Cd4As2I3 (Pa-3)
functional: vdW-DF2
heat of formation: -0.39 eV per atom

BaV6O11 (P63/mmc)
functional: r2SCAN+D3
atomic volume: 10.6 Å^3/atom

Eu9MgB20O41S2 (P63/m)
functional: r2SCAN+D3
a: 8.245 angstrom
unit cell dimension c: 24.943 angstrom

1T-PtS2 (P-3m1)
functional: BEEF-vdW
a: 3.584 angstrom
unit cell dimension c: 5.862 angstrom
observed: a = 3.544, c = 5.029 Å (CdI2 type)

haydeeite (Cu3Mg(OH)6Cl2)
functional: PBE+D3
heat of formation: -1.06 eV per atom

NiSO4 (Cmcm)
functional: BLYP
theoretical band gap: 1.19 eV

wurtzite CdSe (P63mc)
functional: r2SCAN+rVV10
remark: without LO-TO splitting
ω_max(Γ): 188 cm^-1

α-Cs3Sb2Cl9 (P321), on the r2SCAN+rVV10 structure
functional: DD-RSH-CAM with spin-orbit coupling
theoretical smallest direct gap: 3.81 eV
observed: Cs3Sb2Cl9 (orthorhombic beta phase, Pnma): optical gap = 2.98 eV (UV-vis diffuse reflectance)